How well do first-principles methods describe SbNS2Cl6 (Immm)?

### Volume
| source | value | notes |
|---|---|---|
| rVV10 | 25.39 Å³/atom | calculated |
| rev-vdW-DF2 | 25.51 Å³/atom | calculated |
| HSE06+D3 | 27.36 Å³/atom | calculated |
| r2SCAN+D3(BJ) | 25.34 Å³/atom | calculated |
| r2SCAN+rVV10 | 25.2 Å³/atom | calculated |
| PET-OMat-S+D3(BJ) (machine-learned potential) | 25.43 Å³/atom | calculated |
| PBEsol+D3 | 24.44 Å³/atom | calculated |
| r2SCAN+D4 | 25.73 Å³/atom | calculated |
| PET-OMAD-S+D3(BJ) (machine-learned potential) | 23.75 Å³/atom | calculated |
| expt. | 26.22 Å³/atom | diffraction |